Simulation summary

crystal; space group; system; observed; method; remark; result
MgLaGa2Al; I-4m2; neutral Mg-on-Ga antisite, 25-atom cell; -; r2SCAN; -; "average outward relaxation of the first-neighbor shell around the defect 0.075 Å; max. displacement of host atoms 0.083 Å"
YO2; C2/m; (0 1 0) facet, 5.6 Å thin film; -; LAK; -; electron affinity 1.40 eV
FeNi4; -; film with its surfaces parallel to the (100) planes, ~7 Å slab cut parallel to {211} of the cubic parent structure, with Pt occupying the outermost Ni sites; -; LDA; -; net magnetization 0.97 Bohr magnetons per atom
LaYFe2CGe2; Cm; (0 1 0) facet, 6.0 Å thin film; -; HSE06; -; net magnetization 0.66 Bohr magnetons per atom
UPt; Cmcm; -; -; HSE06; -; "N(E) within ~0.2 eV of EF 0.737 states/eV per atom; spin polarization near the Fermi level 15.53 %"
Cu2CdGeTe4; I-42m; Bi substituting for Te, 1 in 16; -; r²SCAN+SOC; doubtful: it includes the strain energy of another functional's geometry; substitution energy E_sub 1.09 eV
Nb2Mo2S7Se; Pm; neutral vacancy on the S sublattice (site 6 of 7), 24-atom host supercell, chemical potentials taken from the elemental phases; -; r²SCAN+D3(BJ); -; formation energy E_f 3.24 eV
MnFe2Ge; I4/mmm; -; MnFe2Ge (hexagonal DO19, P63/mmc): saturation moment per atom = 1.255 μB (5 K, vibrating sample magnetometry); r2SCAN; -; net magnetization 1.42 Bohr magnetons per atom
Fe2Co2PtNi; P-3m1; (10-10) surface, 10.5 Å film; -; HSEsol; -; net magnetization 1.94 Bohr magnetons per atom
InGa4P4As; Cm; Si on the Ga site (site 3 of 4), substitution level 1/12; -; r2SCAN; -; "lattice constant a 12.97 Å; lattice parameter b 3.970 Å; lattice constant c 9.655 Å; average of the 4 shortest interatomic distances from the doping site 2.297 Å; change in average atomic volume -0.378 %"
Ca2Pt3CuAl4; P-4m2; neutral Ca vacancy, 30-atom cell, from the pure elements; -; HSE06; doubtful: it includes the strain energy of another functional's geometry; formation energy E_f 3.18 eV
Hf5S2Se6Te2; P3m1; As substituting for Te (site 1 of 2), 1 in 6; -; r2SCAN; -; N(E) within ~0.4 eV of EF 0.128 states/eV per atom
In5PAs2Sb2; I-4m2; (1 0 0) facet, 4.4 Å thin film; -; r2SCAN; -; electron affinity 3.77 eV
Cr2Pd9Sb; P4/mmm; neutral Sb-on-Pd antisite (site 1 of 4), 24-atom cell; -; PBEsol+DMFT; -; "largest long-lived d-shell local moment in the paramagnetic state 4.298 Bohr magnetons; instantaneous d-shell moment (maximum over sites) 4.392 Bohr magnetons"
Bi3SbS6; Cmc21; (1 0 0) facet, 10.9 Å thin film; -; HSE06; doubtful: the cells may differ in a second way, such as a distortion that only some of them made, so their differences needn't come from the stated change; E_surf 0.00 J/m²
TlSe-type In0.5Ga0.5Te; -; Sn on the Te site, substitution level 1/16; -; HSEsol; -; computed energy of the lowest unoccupied state relative to the highest occupied state 0.166 eV
AgTlI2; I4/mcm; (1 0 0) facet, 12.3 Å thin film; -; r²SCAN+SOC; -; ionization potential 6.02 eV
CuInSeS; Cc; -; -; r²SCAN+D3(BJ); doubtful: the gap is so narrow that the bands may be inverted; electron band mass 0.06 m_0
Zr2Ti2GeSi; P4mm; neutral Ti antisite on the Zr site (next to 1 Ge and 4 Si), simulation box of 24 atoms; -; PBEsol; -; N(E) within ~0.4 eV of EF 0.841 states/eV per atom
TaW3N4; Pmm2; neutral interstitial H, 32-atom host supercell, chemical potentials taken from the elemental phases; -; HSE06; doubtful: it includes the strain energy of another functional's geometry; formation energy E_f 1.66 eV
LaCoN3; C2/m; neutral vacancy on the N sublattice (site 1 of 3), 30-atom host supercell, chemical potentials taken from the elemental phases; -; r²SCAN+rVV10; doubtful: it includes the strain energy of another functional's geometry; formation energy E_f 1.97 eV
MgLaNi2P2; P-3m1; Al on the Mg site, substitution level 1/4; -; HSE06; -; substitution energy E_sub -0.16 eV
ScCrO4; Cmcm; vanadium on the Cr site, substitution level 1/6; -; r2SCAN; -; "N(E) within ~0.4 eV of EF 0.266 states/eV per atom; spin polarization near the Fermi level 99.94 %; net magnetic moment of the simulation cell (spin only) 5 Bohr magnetons; maximum atom-resolved spin moment 0.847 Bohr magnetons"
Ti2RuSi2; -; film with its surfaces parallel to the (100) planes, film thickness ~9 Å, plane indexed on the ordered lattice, Hf replacing the outermost Ti atoms; -; rev-vdW-DF2; -; N(E) within ~0.2 eV of EF 0.610 states/eV per atom